Cu₂Bi₂O₂SSe (space group P4mm, #99) was studied in HSE06+D3(BJ), where its calculated band gap E_g equals 1.4 eV. In experiments on BiCuOS0.5Se0.5 (alloy, P4/nmm), the band gap is 0.89 eV (infrared diffuse reflectance).

Os4IrCoSi2 (space group P-4m2) (on the lattice of Mo4IrCoSi2) was studied in PBEsol, where its calculated band gap E_g equals 0.0 eV.

tetragonal SrSnO₃ (space group I4/mcm, #140) (under an applied pressure of 3 GPa) was studied in LMBJ, where its calculated band gap E_g equals 3.8 eV. In experiments on SrSnO3 (Pnma) at ambient pressure, the band gap is 3.93 eV.

Within r²SCAN+rVV10, ZrGeO₄ (space group R3̄m, #166) is found to have a calculated band gap E_g of 2.1 eV.

RuAg₃Co₂ (space group P3m1, #156) (lattice parameters set to RuNi₃Co₂ values) was studied in PBEsol+DMFT, where its calculated band gap E_g equals 0.0 eV.

Within LDA, HgMgSe₂ (space group R3m, #160) (lattice parameters set to HgMgS₂ values) is found to have a calculated band gap E_g of 0.5 eV.

Within HSE03, simple hexagonal Si (space group P6/mmm) is found to have a calculated band gap E_g of 0.0 eV. Experiment gives Si (phase not stated) a band gap of 1.12 eV (near room temperature).

Within r²SCAN+D3(BJ), AsCl₅ (space group C2/m, #12) (under an applied pressure of 1 GPa) is found to have a calculated band gap E_g of 1.5 eV.